Computed values

crystal, symmetry, system, observed, theory, remark, result
YCd4O(BO3)3, #8, -, -, DFT-HSE06, -, calculated minimum direct band gap 3.90 eV
CsLuCd2Te4, P3m1, -, -, DFT-HSE06, -, calculated minimum direct band gap 2.06 eV
Rb2NaSbCl6, #225, -, -, DFT-HSE06, -, calculated minimum direct band gap 4.09 eV
Sc2S3, #71, -, Sc2S3 (Fddd): band gap 2.8 eV, r2SCAN+rVV10, -, calculated minimum direct band gap 1.96 eV
KVF3, #166, -, -, PBE0, -, calculated minimum direct band gap 4.24 eV; crystal density 3.29 g/cm3
Bi4FeS7, #12, -, -, DFT-r2SCAN, -, calculated minimum direct band gap 0.68 eV
RbAuI2, #205, -, -, DFT-HSE06, -, calculated minimum direct band gap 4.34 eV
BaZnSiO4, #9, -, -, DFT-PBE, -, calculated minimum direct band gap 3.67 eV
CeHfF7, P21, -, -, DFT-r2SCAN, -, calculated minimum direct band gap 1.07 eV
NH4I3, #160, -, -, r2SCAN+D4, -, calculated minimum direct band gap 1.96 eV
CsAu2As, #62, -, -, DFT-HSE06, -, calculated minimum direct band gap 1.90 eV
Li2Pt(OH)6, #147, -, -, DFT-HSE06, -, calculated minimum direct band gap 4.64 eV
BaTm2O4, #227, -, -, r2SCAN+rVV10, 4f levels left out, calculated minimum direct band gap 4.11 eV
Sr(N3)Br, #11, -, -, DFT-HSE06, -, calculated minimum direct band gap 5.29 eV; crystal density 3.76 g/cm3; decomposition energy (negative if stable) 85 meV atom⁻¹
KMn2AsS, #107, -, -, DFT-HSE06, -, calculated minimum direct band gap 1.89 eV
Sr9P5N12, #12, -, -, DFT-HSE06, -, calculated minimum direct band gap 1.87 eV; crystal density 4.53 g/cm3; decomposition energy (negative if stable) 29 meV atom⁻¹
AuGaO2, #194, -, -, DFT-HSE06, -, calculated minimum direct band gap 2.68 eV; crystal density 10.30 g/cm3; decomposition energy (negative if stable) 31 meV atom⁻¹
double perovskite Sr2ZnTeO6, #87, -, "Sr2ZnTeO6 (C2/m): band gap 4.14 eV (powder, 298 K, diffuse reflectance)", DFT-HSE06, -, calculated minimum direct band gap 3.51 eV
Ba(N3)Cl, #11, -, -, DFT-HSE06, -, calculated minimum direct band gap 5.59 eV; crystal density 3.62 g/cm3; decomposition energy (negative if stable) 52 meV atom⁻¹
Hf2SnS6, #164, without spin polarization, -, DFT-PBE, -, calculated minimum direct band gap 1.79 eV
NaCuFe2S4, #8, -, -, DFT-r2SCAN, -, calculated minimum direct band gap 1.21 eV
MgB4, #62, -, -, DFT-HSE06, -, calculated minimum direct band gap 1.11 eV
BaMgCdP2, #156, -, -, DFT-HSE06, -, calculated minimum direct band gap 1.85 eV; crystal density 4.41 g/cm3; decomposition energy (negative if stable) -8 meV atom⁻¹
ScTeI, Pmmn, -, -, DFT-HSE06, -, calculated minimum direct band gap 1.44 eV